| Compound | Symmetry | System | experiment | Functional | Remark | Result |
|---|---|---|---|---|---|---|
| GaO3Si | P-31m | [1-100], [0001] shear strain component = +1.5% | - | HLE17 | - | hole effective mass mh* harmonically averaged over directions 0.662 m_0 |
| AlMnSn | P4/nmm | - | - | PET-OMat-S (machine-learned potential) | - | heat of formation -0.09 eV atom⁻¹ |
| O8Sr6Ta | Fm-3m | (001) in-plane biaxial strain of -3%, no out-of-plane cell relaxation | - | revTPSS | - | near-Fermi-level density of states (DOS, window half-width ≈ 0.4 eV) 0.312 states/eV per atom |
| Ca2LiZn3Al4 | P-4m2 | - | - | HSE06 | doubtful: it includes the strain energy of another functional's geometry | heat of formation -0.20 eV atom⁻¹ |
| elemental sulfur | P4_12_12 | P = 4 GPa | - | r²SCAN+D3(BJ) | doubtful | near-Fermi-level density of states (DOS, window half-width ≈ 0.2 eV) 0.438 states/eV per atom |
| 2H-MoS2 | P63/mmc | at 2 GPa | - | HSE06 | - | calculated bandgap 1.34 eV |
| CoIn3Ni2 | P4/mmm | - | - | LAK | - | magnetic moment 0.27 μB per atom |
| ScRhPtSn | I-4m2 | +4.5% biaxial strain in the (110) plane, other dimensions held | - | r2SCAN | - | near-Fermi-level density of states (DOS, window half-width ≈ 0.2 eV) 0.482 states/eV per atom; Fermi velocity averaged over the Fermi surface 2.738 10⁵ m/s; strain energy 75.68 meV per atom; average in-plane normal stress (+ tensile, − compressive) 14.29 GPa |
| Ag2B | P6_3/mmc | - | - | HSE06 | - | V/N 14.3 Å³ per atom |
| Pd5Cu4 | I4/mmm | +2% biaxial strain in the (100) plane | - | OFR2 | - | near-Fermi-level density of states (DOS, window half-width ≈ 0.2 eV) 0.795 states/eV per atom |
| Cr2N4TiV | Pmm2 | P = 4.5 GPa | - | r2SCAN | doubtful | near-Fermi-level density of states (DOS, window half-width ≈ 0.2 eV) 0.274 states/eV per atom; DOS spin polarization near EF -78.54 %; maximum atom-resolved spin moment 2.528 Bohr magnetons |
| Cu3Au-type Cu3Pd | - | uniaxial strain ∥ [001]: +2% | unstrained Cu3Pd (Fm-3m): band gap 0 eV (a metal, no gap) | mBEEF | - | calculated bandgap 0.00 eV |
| HfN2O8Pb | P-3 | - | - | MACE-MPA-0 (machine-learned potential) | - | heat of formation -1.10 eV atom⁻¹ |
| ordered Hf0.5Zr0.5STe | - | sheet, +1.5% in-plane uniaxial strain perpendicular to the shortest lattice vector | - | PBEsol | - | work function Φ 5.07 eV |
| Br6CaGe | Fm-3m | - | - | PBEsol | - | V/N 37.8 Å³ per atom |
| C10H9NO2 | P2_1 | P = 2 GPa | - | rVV10 | without LO-TO splitting | top zone-centre optical mode 3150 cm^-1 |
| NbS3SeSn | P3m1 | using the NbPtS3Se cell parameters | - | HSE06 | - | calculated bandgap 0.00 eV |
| Mg2Cu3Si-type Co3GeMn2 | - | - | - | r2SCAN | - | V/N 12.8 Å³ per atom |
| vanadium monotelluride | Cmcm | (001) in-plane biaxial strain of +2%, no out-of-plane cell relaxation | - | HSE12s | - | magnetic moment 0.00 μB per atom |
| SrMnPtAs2 | F222 | - | - | MACE-MPA-0 (machine-learned potential) | - | Debye characteristic temperature from elastic data 202.5 K |
| AgBi2S3Cl | P21/m | -2% biaxial strain in the (001) plane | unstrained AgBi2S3Cl (P21/m): volume 23.39 Å³/atom (diffraction) | PBEsol | - | V/N 22.2 Å³ per atom |
| AuCCrSc2 | Cmmm | magnetic configuration: parallel | - | PBEsol | - | V/N 15.3 Å³ per atom |
| In2Ga2Te3S | Cm | - | - | HSE12s | doubtful: it includes the strain energy of another functional's geometry | total energy with respect to the Fmm2-ordered phase 1.208 meV per atom |
| Al2Ga2NP3 | P3m1 | - | - | AM05 | - | calculated Eg^dir 0.152 eV |